Simulation summary

EAM (force field) run on orthorhombic Zr₂Co₂Ag [#71], -1.5% biaxial strain in the (001) plane (remark: doubtful: it relaxed to a cell whose proportions differ from the given one's by over 8%) finished: minimum optical phonon frequency ω_min at the Γ point (imaginary modes negative) = 35.27 1/cm
hybrid DFT (HSE06) run on monoclinic Li₅BiF₈ [#12] finished: computed minimum direct band gap = 6.489 eV
DFT (r2SCAN) run on rhombohedral BeCd₂ZnS₄ [#160] finished: orientationally averaged effective hole mass (harmonic average) = 0.502 m₀
hybrid DFT (HSE06) run on tetragonal LiNa₂BN₂ [#139] finished: computed minimum direct band gap = 2.441 eV
DFT (r2SCAN) run on VBiO5 [C2/c], +0.75% biaxial strain in the (001) plane finished: V/N = 16 A^3/atom
hybrid DFT (HSE06) run on orthorhombic ScAl₃N₄ [#38] finished: computed VBM–CBM gap = 4.1 eV
DFT (PBEsol) run on orthorhombic Sr₂CuO₃ (distrontium cuprate) [#71], -2% biaxial strain in the (010) plane finished: D(E) averaged from about 0.2 eV below to about 0.2 eV above E_F = 0.110 states/eV per atom, energy relative to the unstrained structure = 7.876 meV/atom, average in-plane stress (tensile positive) = -4.626 GPa
r2SCAN+D3(BJ) run on trigonal AlGa₃Se₄F₄ [#156] finished: bulk modulus K = 33 GPa
evGW@r2SCAN run on orthorhombic Ca₂SiGeO₆ [#26] finished: computed VBM–CBM gap = 7.2 eV
HSE06+D3(BJ) run on triclinic C₆H₄ClNO₂ [#1], at 3 GPa (remark: without LO-TO splitting) finished: highest-frequency Γ mode without LO–TO splitting = 3271 1/cm
HSE06+D3 run on trigonal Ca₂Al₂Se₅ [#164] (remark: without LO-TO splitting) finished: highest-frequency Γ mode without LO–TO splitting = 477 1/cm
DFT (r2SCAN) run on monoclinic MgV₂Se₄ [#12] (remark: doubtful: a missing or small moment may come from starting with too little spin, or none) finished: cell parameter a = 13.91 Å, b = 3.468 Å, c = 6.095 Å, volumetric mass density = 5.466 g/cm^3, mean nearest-neighbor separation = 2.519 Å, β (conventional cell) = 114.0 deg
r2SCAN+D3(BJ) run on tetragonal C₂HgN₂ [#122], at 0.5 GPa (remark: without LO-TO splitting) finished: highest-frequency Γ mode without LO–TO splitting = 2269 1/cm [experimental value: C2HgN2 (I-42d) at ambient pressure: highest zone-centre phonon = 2194 cm⁻¹ (infrared spectroscopy)]
rigid-ion Morse (force field) run on monoclinic Sr₂ZrTiO₆ [#12] finished: bulk modulus K = 163 GPa
DFT (LDA) run on tetragonal YNb₂Ru₃ [#123] finished: D(E) averaged from about 0.2 eV below to about 0.2 eV above E_F = 0.921 states/eV per atom
HSEsol run on trigonal TaNbW₂C₂ [#156] finished: computed VBM–CBM gap = 0.0 eV